Computed values

[r2SCAN+rVV10] LaBiSnS5 [#55]: formation energy = -1.12 eV/atom
[r2SCAN] CuFe5N4 [#123]: net magnetic moment = 0.16 μB/atom
[r2SCAN+rVV10] FeGeS2 [#11]: net magnetic moment = 0.00 μB/atom
[r2SCAN] CuZrS2 [#156]: mean voltage with Li down to 0.05 V = 1.00 V, capacity for Li down to 0.05 V = 490 mAh/g, change of volume with Li down to 0.05 V = 74 %
[r2SCAN] ZnBe2N2 [#160]: formation energy = -0.77 eV/atom
[r2SCAN+rVV10] Ag2ReCl6 [R-3]: volume = 22.5 Å³/atom; vs measured: volume = 23.19 Å³/atom (293 K, diffraction)
[r2SCAN+U] Nb4VO12 [#1]: volume = 12.6 Å³/atom
[HSE06] orthorhombic manganese germanium nitride: calculated band gap = 2.81 eV; vs measured: band gap = 2.5 eV (powder, diffuse reflectance)
[r2SCAN] Mg3GePo4 [#221], (211) face (remark: perhaps lowered by a distortion): surface energy = 0.36 J/m2
[r2SCAN] silicon diphosphate [#5]: density = 3.45 g/cm³, energy above competing phases = 52 meV/atom, cohesive energy = 5.59 eV/atom; vs measured: SiP2O7 (AIII, monoclinic, P21/c): density = 3.046 g/cm³ (single crystal, X-ray density, X-ray diffraction)
[r2SCAN+DMFT at 600 K, paramagnetic] CaVN2 [#129], double counting: following, bands: r2scan, kelvin: 600: paramagnet's gap by DMFT = 0.0 eV, paramagnet's largest lasting local moment along one axis by DMFT = 0.87 μB, largest instantaneous local moment along one axis by DMFT = 1.69 μB
[r2SCAN] Y10TiB16O3 [#164]: formation energy = -1.15 eV/atom